LAK gives minium (red lead) a calculated least direct gap of 1.59 eV.
G0W0@r²SCAN predicts that CsSnI3 [Pnma] (on the r2SCAN+rVV10 structure) (remark: it relaxed far from the starting structure) has a calculated band gap of 1.53 eV.
HSE predicts that L21 Ni2HfGa has a net moment of 0.10 μB/atom.
revPBE gives Ni2NbSn [Fm-3m] an energy of formation of -0.18 eV/atom.
rev-vdW-DF2 gives L12 LuPt3 [Pm-3m] a net moment of 0.00 μB/atom.
r²SCAN0 predicts that chlorargyrite (silver chloride) has an isotropic shear modulus of 9.52 GPa, an isotropic Young's modulus of 26.8 GPa, an isotropic Poisson's ratio of 0.408, an elastic constant C11 of 68.4 GPa, an elastic constant C12 of 38.5 GPa and an elastic constant C13 of 38.5 GPa. Experiment gives it a shear modulus of 7.1 GPa, a Young's modulus of 20 GPa, a Poisson's ratio of 0.41 (cerargyrite), a C11 of 60.1 GPa (single crystal, 293 K, ultrasonic) and a C12 of 36.2 GPa (NaCl type, single crystal, 298 K).
rev-vdW-DF2 gives tetragonal pentamolybdenum trisilicide a net moment of 0.00 μB/atom.
RPBE predicts that B1 rubidium fluoride has an elastic constant C33 of 34.6 GPa, an elastic constant C44 of 10.4 GPa and an elastic constant C66 of 10.4 GPa. Experimentally, it has a C44 of 9.3 GPa (NaCl type, single crystal, 298 K).
PBE+D3 predicts that spinel cadmium chromium sulfide (remark: D3 may have made this false) has a calculated band gap of 0.38 eV. When it is measured, the optical gap is 1.6 eV (spinel, 300 K, approximate).
vdW-DF3-opt2 gives Zn2Mo3O8 [P63mc] an energy of formation of -1.98 eV/atom.
revPBE+D3 gives C15 ZrMo2 [Fd-3m, cubic] a volume of 17.6 Å³/atom. Measurements on it find a volume of 18.36 Å³/atom (diffraction).
HSE06+D3 predicts that HoIr [Pm-3m, cubic] has an energy of formation of -1.01 eV/atom. Experimentally, it has a formation enthalpy of -161 kJ/mol (298 K, high temperature calorimetry).
r²SCAN+D3 gives cattierite (cobalt disulfide) a volume of 13.8 Å³/atom. In experiments on it, the volume is 14.16 Å³/atom (295 K, diffraction).
G0W0@r²SCAN, plus r²SCAN's shift by spin-orbit coupling gives Li2MoO3(TeO3) [P21/c] (on the r2SCAN structure) a calculated least direct gap of 5.26 eV.
HSE gives Nd2Te3 (neodymium(III) telluride) [Pnma, orthorhombic] an energy of formation of -1.74 eV/atom. Measurements on Nd2Te3 (phase not stated) find a formation enthalpy of -190 kcal/mol (298 K).
HSE gives cadmium chromium selenide spinel a spin moment of Cr of 3.04 μB.
HSE gives delafossite copper gallium oxide a volume of 11.0 Å³/atom. When it is measured, the volume is 11.32 Å³/atom (diffraction).
r²SCAN+U predicts that Ba3NiTa2O9 (barium nickel tantalate) [P-3m1, trigonal] (remark: in its own antiferromagnetic order) has a net moment of 0.00 μB/atom.
optB88-vdW predicts that zincochromite (zinc chromite) has a volume of 10.4 Å³/atom. Measurements on it find a volume of 10.32 Å³/atom (298 K, diffraction).
LDA gives spinel ZnGa2O4 [Fd-3m] a lattice constant a of 8.247 Å. When it is measured, a = 8.34 Å (H1_1 (spinel type), diffraction).
optB86b-vdW gives brownmillerite Sr2Co2O5 [Ima2, orthorhombic] a calculated band gap of 0.00 eV.
rev-vdW-DF2 predicts that BaTiSi3O9 [P-6c2, hexagonal] has a volume of 13.5 Å³/atom. When it is measured, the volume is 13.31 Å³/atom (diffraction).
AM05 predicts that HoAu3 [Pmmn, orthorhombic] has a lattice constant a of 4.948 Å, a lattice constant b of 6.002 Å and a lattice constant c of 5.074 Å. Measurements on it find a = 4.966, b = 6.06, c = 5.086 Å (diffraction, on the paper's own axes).
HSEsol gives m-zirconia a volume of 11.5 Å³/atom. As measured, it has a volume of 11.70 Å³/atom (diffraction).